formula	space group	case	functional	remark	atomic volume [Å³/atom]	measured
orthorhombic Ti<sub>2</sub>SiGe	Pmmm, no. 47	-1.5% biaxial strain in the (001) plane	PET-OMAD-S (machine-learned potential)	-	14.7	-
orthorhombic SnSiC<sub>2</sub>	Pmm2, no. 25	-	GGA-PBEsol	-	14.5	-
Cu3S4	Fd-3m	-	r²SCAN	-	16.4	-
orthorhombic VSi	Amm2, no. 38	-	GGA-PBE	-	13.2	-
monoclinic Ni<sub>2</sub>CoCrB<sub>4</sub>	Pm, no. 6	-1.5% biaxial strain in the (001) plane	GGA-PBE	-	8.0	-
RbCa2Nb3O10	P4/mmm	-	r²SCAN	-	14.4	volume 13.88 Å³/atom (298 K, diffraction)
rhombohedral AlGaAsSb	R3m, no. 160	-	r²SCAN+rVV10	-	25.6	-
cubic TiZr	Pm-3m, no. 221	at 10 GPa	EAM (force field)	-	18.6	-
Cu2CoAl	P-3m1	+1.5% uniaxial strain along [0001]	PET-OMat-S (machine-learned potential)	-	12.5	-
triclinic Ga<sub>6</sub>P<sub>3</sub>As<sub>2</sub>Sb	P1, no. 1	-	PBEsol+D3	-	22.2	-
antiperovskite PbCa<sub>3</sub>O	Pm-3m, no. 221	+2% uniaxial strain along [110]	MACE-MPA-0 (machine-learned potential)	-	23.9	unstrained PbCa3O (Pm-3m): volume 22.77 Å³/atom (diffraction)
rhombohedral GaLiTe<sub>2</sub>	R-3m, no. 166	-	PET-OMAD-S (machine-learned potential)	-	23.8	-
PdPb2	I4/mcm	+1.5% uniaxial strain along [001]	GGA-PBE	-	24.4	unstrained PdPb2 (I4/mcm): volume 22.95 Å³/atom (diffraction)
cubic Zn<sub>3</sub>V	Pm-3m, no. 221	-	r²SCAN	-	13.5	volume 14.24 Å³/atom (diffraction)
SnZnTe2	P-4m2	-	GGA-PBEsol	-	35.1	-
monoclinic Ga<sub>5</sub>InP<sub>3</sub>As<sub>3</sub>	Pm, no. 6	-1.5% uniaxial strain along [100]	MACE-MPA-0 (machine-learned potential)	-	23.0	-
monoclinic KH<sub>2</sub>PO<sub>3</sub>S	Cm, no. 8	-	GGA-PBEsol	-	14.1	volume 14.40 Å³/atom (293 K, diffraction)
TaSi3Ge4	P-43m	-	r²SCAN+rVV10	-	22.6	-
trigonal Ga<sub>2</sub>InP<sub>2</sub>As	P3m1, no. 156	at 4 GPa	r²SCAN	-	21.8	-
monoclinic SnMo<sub>2</sub>TiS<sub>8</sub>	C2/m, no. 12	+0.75% uniaxial strain along [100]	GFN1-xTB (tight binding)	doubtful: it relaxed to a cell whose proportions differ from the given one's by over 8%	19.5	-
monoclinic BiSbSe<sub>2</sub>Te	P2/m, no. 10	-	rev-vdW-DF2	-	29.9	-
cubic Au	Fm-3m, no. 225	-	AM05	-	17.0	volume 16.96 Å³/atom (diffraction)
trigonal In<sub>8</sub>TeS<sub>3</sub>Se<sub>4</sub>	P3m1, no. 156	-	SevenNet-0+D3(BJ) (machine-learned potential)	-	28.9	-
trigonal Ga<sub>3</sub>PAs<sub>2</sub>	P3m1, no. 156	P3m1 order with 17% unlike pairs	PET-MAD-S 1.6+D3(BJ) (machine-learned potential)	-	21.6	-